Simulation summary

TaWVP3 (space group Cm) by r2SCAN -> density of states N(E) averaged over approximately EF ± 0.2 eV 0.416 states/eV per atom
SnSi7C5Ge3 (space group Pm) by PBEsol -> unit cell dimension a 6.130 angstrom, unit-cell parameter b 3.170 angstrom, lattice parameter c 11.45 angstrom, crystallographic density Dx 4.518 g/cm3, average nearest-neighbor distance ⟨dNN⟩ 2.014 angstrom, conventional-cell β 101.5 deg
CdMgBr4, freestanding sheet by PBE -> IP 7.2 eV
NiAs-type NbS, (0001) biaxial strain, ε = +3% by LDA -> volume per atom 15 Å^3/atom; vs observed: unstrained NbS (P63/mmc): volume = 15.42 Å³/atom (diffraction)